| Crystal | Space group | System | Functional | Remark | Result | experiment |
|---|---|---|---|---|---|---|
| trigonal Nb<sub>2</sub>HfSe<sub>6</sub> | No. 162 | - | rVV10 | - | heat of formation -0.91 eV per atom | - |
| orthorhombic Ga<sub>3</sub>Ir<sub>3</sub>TiHf<sub>2</sub>Mg<sub>3</sub> | No. 44 | biaxially strained by +3.6% in the (001) plane, cell otherwise fixed | MS2 | - | theoretical minimum direct band gap 0.935 eV | - |
| dhcp palladium | - | - | r2SCAN | - | DOS near E<sub>F</sub> (about ±0.2 eV) 2.093 states/eV per atom; average v<sub>F</sub> 2.395 10⁵ m/s | - |
| tetragonal MnAl (manganese aluminum) | No. 123 | at p = 15 GPa | BEEF-vdW | - | net magnetization 0.91 Bohr magnetons per atom | - |
| YHTe2 | P21/m | - | DD-PBE0 | - | theoretical band gap E<sub>g</sub> 1.52 eV | - |
| rhombohedral RhAg<sub>2</sub>RbF<sub>6</sub> | No. 148 | - | PBEsol | - | conduction-band effective mass 0.56 m_e | - |
| monoclinic YLa<sub>3</sub>GePTe<sub>2</sub> | No. 6 | - | r2SCAN | - | D<sub>calc</sub> 5.856 g/cm^3; mean NN distance 3.035 Å; a 7.577 Å; unit cell dimension b 4.388 Å; unit-cell edge length c 7.790 Å; β angle of the conventional unit cell 108.8 ° | - |
| orthorhombic BaZnO<sub>2</sub> (barium zinc oxide) | No. 63 | (010) biaxial strain, ε = -1% | PET-OMAD-S+D3(BJ) (machine-learned potential) | - | V/N 14.7 Å³ per atom | unstrained BaZnO2 (P3121): volume = 16.84 Å³/atom (diffraction) |
| Sc3In3Ga2N8 | P2/m | - | PBEsol | doubtful | m<sub>h</sub>* (harmonic average over directions) 0.472 m_e | - |
| triclinic AgYNa<sub>2</sub>I<sub>5</sub>Br | No. 1 | - | r2SCAN+D3(BJ)-ATM | - | theoretical minimum direct band gap 3.549 eV | - |
| Ag2GaBSSe3 | P1 | - | LDA | - | heat of formation -0.29 eV per atom | - |
| triclinic Al<sub>2</sub>CdSeTe<sub>3</sub> | No. 1 | uniaxially strained by -1.5% along [010] | PBEsol | - | theoretical minimum direct band gap 1.690 eV | - |
| AlIn3N2PAs | P1 | -3% uniaxial strain along [001], other dimensions held | PBEsol | - | lowest zone-centre optic mode frequency (negative when imaginary) 72.93 cm⁻¹ | - |
| orthorhombic PdV<sub>5</sub> | No. 65 | at p = 1.5 GPa | PBEsol | - | lowest zone-centre optic mode frequency (negative when imaginary) 142.7 cm⁻¹ | - |
| tetragonal Sn<sub>2</sub>CuAg | No. 123 | - | PBEsol | - | C<sub>11</sub> 93.92 GPa; C<sub>12</sub> 74.45 GPa; C<sub>13</sub> 69.68 GPa; C<sub>33</sub> 109.9 GPa; C<sub>44</sub> -2.27 GPa | - |
| InAlSe2 | C2/c | - | r2SCAN | - | V/N 27.3 Å³ per atom | - |